Computed values

Within r2SCAN+rVV10, Na$_{3}$Ba$_{3}$As$_{2}$P [P-62m] is found to have a hole eff. mass (ab plane) of 0.95 m₀ and a m*$_{h}$,∥c of 0.19 m₀.

Within r2SCAN+rVV10 shifted to the HSE06 gap, C$_{14}$H$_{11}$O$_{4}$Rb [C2/c] is found to have a b-axis refractive index at 589 nm of 1.65, a n at 589 nm along the indicatrix axis 20° from the crystallographic c axis of 1.76 and an index of refraction at 589 nm along a principal axis tilted 11° from a of 1.93.

zinc-blende MnTe was studied in r2SCAN+rVV10, where its bulk elastic modulus equals 42 GPa. As measured, MnTe (F-43m) has a bulk modulus of 37 GPa (film, from Brillouin-scattering elastic constants).

Within r²SCAN, Na3Ca2SbO6 [Fddd] is found to have a CBM effective mass of 0.44 m₀.